We ran r²SCAN+D4 on Th3P4-type La3Te4 and found that its volume per atom is 32.3 A^3/atom. Measurements on it find a volume of 31.88 Å³/atom (diffraction).
We ran MS2 on Au3Ba4Ge20 (Pm-3n, cubic) and found that its volume per atom is 23.0 A^3/atom. Experiment gives it a volume of 23.32 Å³/atom (diffraction).
When Cs2SnP2Se6 (P21/c) is calculated with revPBE+D3, the volume per atom is 32.5 A^3/atom. When it is measured, the volume is 32.97 Å³/atom (293 K, diffraction).
When indium(III) nitride is calculated with r²SCANh, the volume per atom is 15.4 A^3/atom. As measured, it has a volume of 15.39 Å³/atom (diffraction).